When V3AlNaO8 in Cm is calculated with PBE+U, the largest local magnetic moment (spin contribution) is 1.090 Bohr magnetons. When Cu2H2OS in Pm (biaxially strained by -1.6% in the (001) plane) is calculated with PBE, the lattice parameter a is 4.225 Å, the lattice parameter b is 3.699 Å, the c lattice constant is 4.523 Å, the D_calc is 4.162 g/cm³, the mean nearest-neighbour distance is 1.485 Å and the d_min(Cu–first shell) is 2.000 Å. When InKCs2I6 in Fm-3m (biaxially strained by +1.2% in the (001) plane) is calculated with PBEsol, the average volume per atom is 47.8 Å3/atom. When HfNCl in R-3m (+1% biaxial strain in the (0001) plane) is calculated with optB88-vdW, the calculated Eg^dir is 2.514 eV. Experiment gives unstrained HfNCl (R-3m) a smallest direct gap of 4.0 eV (powder, optical spectroscopy).